Calculated properties

Task: estimate the r²SCAN result for monoclinic Cd<sub>2</sub>PbSeTe<sub>2</sub> (Cm) (+0.75% uniaxial strain along [010]) (remark: without LO-TO splitting).
Answer: highest optical phonon frequency at Γ 179 1/cm

Q: What does PET-OMat-S (machine-learned potential) give for BaLi4As2 (R-3m) (remark: without LO-TO splitting)?
A: The highest optical phonon frequency at Γ is 390 1/cm.

Q: What does PET-MAD-S 1.6 (machine-learned potential) give for orthorhombic MoZr<sub>3</sub>CN<sub>3</sub> (Amm2) (remark: without LO-TO splitting)?
A: The highest optical phonon frequency at Γ is 625 1/cm.

Q: What does r²SCAN give for tetragonal RhTi<sub>2</sub> (I4/mmm) (-1% biaxial strain in the (100) plane) (remark: without LO-TO splitting)?
A: The highest optical phonon frequency at Γ is 357 1/cm.

Task: estimate the GGA-PBEsol result for tetragonal ZnGa<sub>2</sub>Se<sub>4</sub> (zinc gallium selenide) (P-42m) (remark: without LO-TO splitting).
Answer: highest optical phonon frequency at Γ 268 1/cm
In the lab, ZnGa2Se4 (alloy, I-42m) shows a highest zone-centre phonon of 260.4 cm⁻¹ (room-temperature Raman).

Task: estimate the PBEsol+SOC result for cubic MgPo (magnesium polonide) (F-43m) (remark: without LO-TO splitting).
Answer: highest optical phonon frequency at Γ 214 1/cm

Task: estimate the optPBE-vdW result for hexagonal HgLaMg<sub>2</sub>P<sub>3</sub> (P6<sub>3</sub>/mmc) (remark: doubtful: differences from other cells or methods may come from unequal k-meshes, smearings or other settings; without LO-TO splitting).
Answer: highest optical phonon frequency at Γ 370 1/cm

Task: estimate the SG4 result for cubic Cs<sub>3</sub>SeO<sub>4</sub>H (P-43m) (remark: without LO-TO splitting).
Answer: highest optical phonon frequency at Γ 811 1/cm